First-principles data

DFT (r2SCAN) predicts that orthorhombic Ca2 Ge1 Zn5 [No. 63] has a resistivity at 300 K of 47.3 μΩ cm.

DFT (r2SCAN) gives tetragonal Ga1 Se1 Zr1 [No. 129] a density of 6.85 g/cm³, an energy above competing phases of 33 meV/atom, a cohesive energy of 4.77 eV/atom and a states at Fermi level of 0.49 per eV per atom.

DFT (r2SCAN) gives ε-Cu<sub>3</sub>Sn [No. 59] a magnetic moment of 0.00 μB/atom.

DFT (r2SCAN) gives CdGeAsP [I212121] a density of 5.07 g/cm³, an energy above competing phases of 5 meV/atom and a cohesive energy of 2.95 eV/atom.

r²SCANh gives monoclinic K1 S5 Ta1 [No. 14] a volume of 23.9 Å³/atom. When K1 S5 Ta1 (P21/c) is measured, the volume is 23.05 Å³/atom (diffraction).

DFT (r2SCAN) gives Pr2WC2 [P42/mnm] a density of 9.06 g/cm³, an energy above competing phases of -30 meV/atom and a states at Fermi level of 0.52 per eV per atom.

hybrid DFT (HSE06) predicts that orthorhombic Ag1 Ga1 Mg2 Se4 [No. 31] has a computed band gap of 2.56 eV.

DFT (r2SCAN) predicts that tetragonal Al1 Rh4 Sc3 [No. 123] has a bulk modulus of 164 GPa.

r²SCAN+U predicts that CaV2O5 [Pmmn] has a free path beyond which half of the heat is carried at 300 K by the Boltzmann equation in r2SCAN+U of 13.7 nm and a share of the heat-carrying phonons' scattering that is by four-phonon collisions at 300 K by the Boltzmann equation in r2SCAN+U of 7.5 %.

r²SCAN+rVV10 gives the (10-2) surface plane of monoclinic Bi1 Sc1 Se3 [No. 11] a surface energy of 0.45 J/m2.

r²SCAN+U gives monoclinic Li4 Mn1 O6 Pb1 [No. 15] a largest atomic moment of 2.66 μB, a magnetisation of 0.00 T and a lead of parallel spins over the best other order of -6 meV per magnetic atom.

G0W0 from HSE06 with spin-orbit coupling gives orthorhombic Ca3 Ga2 Si2 [No. 71] an inversion energy by G0W0 (negative if inverted) of -0.84 eV and a margin of the class by G0W0 of 0.30 eV.

DFT (r2SCAN) predicts that tetragonal N1 Ta1 Zr1 [No. 129] has a shear modulus of 111 GPa and a Young's modulus of 285 GPa.

r²SCAN+rVV10 predicts that Ag2CdGeTe3Se [Cm] has a computed band gap of 0.23 eV.

r²SCAN+D4 gives 1T-ZrS<sub>2</sub> a density of 3.71 g/cm³ and an energy above competing phases of -57 meV/atom. Measurements on it find a density of 3.82 g/cm³ (hexagonal, theoretical density).

DFT (r2SCAN) predicts that the (01-12) surface plane of rhombohedral Mg1 Si8 Sr3 [No. 155] has a surface energy of 0.75 J/m2.

DFT (r2SCAN) gives tetragonal Mg1 Rb2 Si1 Te4 [No. 121] a magnetic moment of 0.00 μB/atom.

DFT (r2SCAN) gives SrGa2As2 [P2/m] a density-of-states mass of the electrons of 0.16 mₑ, a density-of-states mass of the holes of 0.52 mₑ, an electrons' least distance to the next band, among the states near their edge of 0.17 eV, an electron mass in the lightest direction of 0.10 mₑ, an electron mass in the heaviest direction of 0.37 mₑ and a distance from the electrons' edge to the other spin's of 0.00 eV.

r²SCAN+U gives the (10-17) surface plane of rhombohedral B2 Ce1 Ni1 O6 [No. 148] a surface energy of 1.00 J/m2.

derived from AMSET without the carriers' screening of phonons (r²SCAN's bands fitted to HSE06's, with spin-orbit coupling), and from the phonons' Boltzmann equation (r²SCAN+rVV10) gives rhombohedral Sb1 Si1 Te3 [No. 148] a peak figure of merit with electrons at 300 K for the calculated lattice of 0.062.

strained cells' stresses (r²SCAN+rVV10) predicts that orthorhombic S2 Sc2 Te1 [No. 71] has a longitudinal modulus, as AMSET was given it of 102 GPa.

r²SCAN+rVV10 predicts that monoclinic Mg2 Sb4 Sr3 [No. 12] has a transmittance of daylight through a film 200 nm thick of 3 %, a plasmonic quality −ε1/ε2 at 555 nm of 0.00, a reflectance at 555 nm of 36 % and a contrast of the reflectance between polarisations at 555 nm of 7 points.

r²SCAN+rVV10 gives rock-salt YS a shear modulus of 50 GPa and a Young's modulus of 129 GPa. In experiments on it, the shear modulus is 48.88 GPa (single crystal, isotropic average of ultrasonic single-crystal elastic constants) and the Young's modulus is 125.5 GPa (single crystal, isotropic average of ultrasonic single-crystal elastic constants).

DFT (r2SCAN) predicts that orthorhombic In6 La1 Mg6 [No. 71] has a density of 5.17 g/cm³, an energy above competing phases of 11 meV/atom, a cohesive energy of 2.46 eV/atom and a states at Fermi level of 0.32 per eV per atom.

DFT (r2SCAN) predicts that L21 Ni<sub>2</sub>FeGa has a density of 8.69 g/cm³, an energy above competing phases of 29 meV/atom, a cohesive energy of 4.42 eV/atom and a states at Fermi level of 0.93 per eV per atom.

r²SCAN+rVV10 gives rhombohedral Ho1 Pr1 Te2 [No. 160] a volume of 30.6 Å³/atom.

DFT (r2SCAN) gives the (001) surface plane of tetragonal K1 Nb4 O6 [No. 123] a work function of 2.05 eV.

DFT (r2SCAN) predicts that tetragonal Ag2 O2 Sr1 [No. 141] has a computed band gap of 1.79 eV.

DFT (r2SCAN) predicts that orthorhombic Lu2 O4 Sr1 [No. 63] has a formation energy of -3.60 eV/atom.

DD-RSH-CAM with spin-orbit coupling predicts that hexagonal Ag1 P1 Sr1 [No. 194] has a computed excess of the least direct gap over the band gap by DD-RSH-CAM of 0.00 eV.

Kwant, on bands from HSE06 with spin-orbit coupling gives tetragonal Cu1 Ge1 In1 Se4 [No. 82] a peak forward tunnelling current of 2.9 log₁₀ of A/cm², a tunnelling resistance at zero bias of -4.3 log₁₀ of Ω cm² and a tunnelling current at a reverse bias of 0.3 V of 4.5 log₁₀ of A/cm².

DFT (r2SCAN) gives tetragonal Mo1 Se4 Ti4 [No. 87] a resistivity at 300 K of a square wire 8 nm wide in r2SCAN, with any correction for spin-orbit coupling of 83.0 μΩ cm, a Drude lifetime of the electrons at 300 K in r2SCAN, with any correction for spin-orbit coupling of 12.4 fs, a phonon-limited resistivity at 77 K by Ziman's formula in r2SCAN, with any correction for spin-orbit coupling of 8.34 μΩ cm, a plasma energy in r2SCAN, with any correction for spin-orbit coupling of 2.43 eV, a rise of the phonon-limited resistivity with temperature at 300 K in r2SCAN, with any correction for spin-orbit coupling of 0.378 % per K and a ratio of the highest to the lowest resistivity by direction in r2SCAN, with any correction for spin-orbit coupling of 1.18.